First-principles data

- Al17As15S48 (Cm), no spin: optB86b-vdW mean atomic volume 21.6 Å³ per atom
- Sc2Zn16Ge (R3m): DFT-r2SCAN mean atomic volume 15.2 Å³ per atom
- Ag2MgSiSe3S (Pc): DFT-r2SCAN mean atomic volume 24.3 Å³ per atom
- KMgAs (P4/nmm): DFT-r2SCAN mean atomic volume 26.7 Å³ per atom
- Hf7NbO16 (P1): DFT-r2SCAN mean atomic volume 11.1 Å³ per atom
- SrCu4Si (P-6m2): DFT-r2SCAN mean atomic volume 15.9 Å³ per atom
- Ba4PtTi3O12 (R-3m): DFT-PBEsol mean atomic volume 13.3 Å³ per atom
- Mg32Rh31InSi32 (Cm): DFT-r2SCAN mean atomic volume 15.4 Å³ per atom
- CeRuGa2 (Cmcm): DFT-r2SCAN mean atomic volume 18.5 Å³ per atom
- CaScBi (I4/mmm): r²SCAN+rVV10 mean atomic volume 28.6 Å³ per atom
- CdIn4As4Se (R3m): DFT-HSE06 mean atomic volume 28.6 Å³ per atom
- Ta4Co3 (P6/mmm), spin-unpolarized: DFT-r2SCAN mean atomic volume 14.4 Å³ per atom
- CuPdS2 (C2/m): DFT-r2SCAN mean atomic volume 17.6 Å³ per atom
- distorted 1T-niobium ditelluride: vdW-DF3-opt2 mean atomic volume 26.0 Å³ per atom [measured: volume 26.20 Å³/atom (diffraction)]
- AgAlSnS4 (P4122): DFT-r2SCAN mean atomic volume 20.7 Å³ per atom
- ScAsS (Pnma): r²SCAN+rVV10 mean atomic volume 18.0 Å³ per atom
- Sr3Sb4 (Fdd2): r²SCAN+rVV10 mean atomic volume 34.6 Å³ per atom
- Gd2NCl2 (P-3m1): r²SCAN+rVV10 mean atomic volume 21.1 Å³ per atom
- tenorite (cupric oxide): r²SCAN+U mean atomic volume 10.6 Å³ per atom [measured: volume 9.85 Å³/atom (diffraction)]
- Li2CdSiSe4 (I-4): r²SCAN+rVV10 mean atomic volume 23.9 Å³ per atom
- Ga7Al8BiSb16 (P1): HSEsol mean atomic volume 29.1 Å³ per atom
- RaCu2BiSb (P4/nmm): r²SCAN+rVV10 mean atomic volume 25.1 Å³ per atom
- Fe5AlSi4 (C2/m): DFT-r2SCAN mean atomic volume 10.3 Å³ per atom
- Ba2Mg6Si3 (P-62m): DFT-r2SCAN mean atomic volume 26.0 Å³ per atom